First-principles data

CaAg2Se2 (P-3m1) was studied in r²SCAN (remark: without LO-TO splitting), where its highest optical phonon frequency at Γ equals 191 cm⁻¹.
AlGaN2 (R3m) was studied in vdW-DF-C09, where its volume per atom equals 11.1 Å³/atom.
Within HSE, Ba2SrO3 (Cmcm) (pressurized to 4.5 GPa) is found to have a volume per atom of 18.3 Å³/atom.
Within PET-OMAD-S (machine-learned potential), Ni5PdSn2 (I4/mmm) is found to have a volume per atom of 13.0 Å³/atom.
Within GGA-PBEsol, Mg2SiO4 (P-3m1) (+1% (0001) biaxial strain) is found to have a strain energy of 1.248 meV per atom and a mean in-plane stress (negative in compression) of 2.236 GPa.
Cu6In2N (Fm-3m) was studied in PET-OMat-S (machine-learned potential) (remark: without LO-TO splitting), where its highest optical phonon frequency at Γ equals 374 cm⁻¹.
BaYTe2F (P4/mmm) was studied in PET-MAD-S 1.6+D3(BJ) (machine-learned potential), where its elastic stiffness coefficient c44 equals 17.14 GPa, its polycrystalline Poisson's ratio ν (Hill average) equals 0.255, its longitudinal wave velocity of the polycrystalline aggregate equals 4.165 km s⁻¹, its shear sound speed (polycrystalline) equals 2.390 km s⁻¹ and its θD from elastic constants equals 250.1 K.
Experimentally, unstrained Ni0.5Pt0.5 (alloy, Fm-3m) has an ordered moment of 0.28 μB (for Ni, magnetic diffuse neutron scattering). Within rev-vdW-DF2, NiPt (R-3m) (+0.75% biaxial strain in the (10-10) plane) is found to have an electronic density of states near the Fermi level (within about 0.2 eV) of 1.528 states/eV per atom, a mean Fermi velocity ⟨vF⟩ of 3.208 10⁵ m/s, a degree of spin polarisation around EF of -64.45 % and a highest spin magnetic moment among all atomic sites of 0.753 μ_B.
Within mBEEF, NiAuBi3 (P21/m) (under +2.25% shear between [010] and [001]) is found to have an electronic density of states near the Fermi level (within about 0.2 eV) of 0.435 states/eV per atom.
Within MACE-MPA-0 (machine-learned potential), Zr3ScCd4 (I4mm) is found to have a volume per atom of 22.3 Å³/atom.
Within r²SCAN, Ba2ZrPtO6 (Fm-3m) is found to have a unit cell dimension a of 8.220 Å, a mass density of 7.858 g/cm³ and an average nearest-neighbor distance of 2.209 Å.
Within optB88-vdW, ScBiSb2Se2Te4 (Pm) (remark: doubtful: it includes the strain energy of another functional's geometry) is found to have a ScSb3Se2Te4–ScBi3Se2Te4 mixing energy (Pm endmembers as reference) of -1.644 meV per atom.